Calculated properties

Calculations on tetragonal AgPd2Sn in P4/mmm, #123 with PBEsol yield a cell volume per atom of 16.4 Å3/atom.

With r2SCAN, we obtain for orthorhombic Sr2ZnPAs in Cmc21, #36 an electron effective mass m* of 0.18 mₑ.

With PBEsol, we obtain for orthorhombic TaPt in Cmcm, #63 a density of states within about 0.2 eV of the Fermi energy of 0.913 states/eV per atom, a mean Fermi speed of 3.310 10⁵ m/s, a shear modulus (VRH average) of 61.09 GPa, a VRH Young's modulus of 169.9 GPa, a free-carrier plasma energy averaged over all directions of 4.783 eV and a (ρλ)_avg over directions of 8.796 10⁻¹⁶ Ω m².

With PET-OMat-S (machine-learned potential), we obtain for orthorhombic La2CuGa in Pmm2, #25 (remark: without LO-TO splitting) an ω_max(Γ) of 158 1/cm.

With PET-OMat-S (machine-learned potential), we obtain for ScCu4Ga in F-43m a shear modulus (VRH average) of 48.34 GPa, a VRH Young's modulus of 126.5 GPa, an elastic constant C11 of 152.8 GPa, an elastic constant C12 of 88.34 GPa, an elastic constant C44 of 63.46 GPa and a VRH Poisson's ratio of 0.308.

With r2SCAN, we obtain for cubic LiAgZnIn in F-43m, #216 a ρ of 7.200 g cm⁻³, a mean nearest-neighbour distance of 2.806 Å, an a-axis lattice constant of 6.480 Å and an average nearest-neighbor distance at the 8-coordinate Li site of 2.806 Å.

Calculations on cubic CaLaAgGa in F-43m, #216 with PBEsol (remark: without LO-TO splitting) yield an ω_max(Γ) of 171 1/cm.

With PBEsol, we obtain for monoclinic Ru2RhCo in P2/m, #10 a room-temperature resistivity of 8.3 uOhm cm.

Calculations on orthorhombic Zr3Co in Cmcm, #63 with EAM (force field) (remark: doubtful: it relaxed to a cell whose proportions differ from the given one's by over 8%) yield a cell volume per atom of 19.5 Å3/atom. In the lab, it shows a volume of 19.83 Å³/atom (diffraction).

With mBEEF, we obtain for trigonal NiCuP2 in P-3m1, #164 a cell volume per atom of 13.1 Å3/atom.

Calculations on ZrTiMoLi in F-43m with r2SCAN yield a cell volume per atom of 17.0 Å3/atom.

Calculations on monoclinic CsK2H6N3 in Cm, #8 with AFQMC yield a cohesive energy per atom of 2.979 eV/atom.

With PBEsol, we obtain for rutile SnO2 (+2% isotropic strain within the (100) plane) a lowest optical-branch frequency at the BZ center (negative for an imaginary mode) of 113.1 1/cm.

With r²SCAN+SOC, we obtain for orthorhombic TaVIn in Imma, #74 a density of states within about 0.2 eV of the Fermi energy of 0.779 states/eV per atom.

With MACE-MPA-0+D3(BJ) (machine-learned potential), we obtain for ilmenite-type MgGeO3 (+1.5% isotropic strain within the (10-10) plane) a strain-induced change in total energy of 4.495 meV/atom and a half-trace of the in-plane stress tensor (compression negative) of 4.742 GPa.

Calculations on rhombohedral LiCa2AgCl6 in R3, #146 with r2SCAN yield an electron effective mass m* of 0.52 mₑ.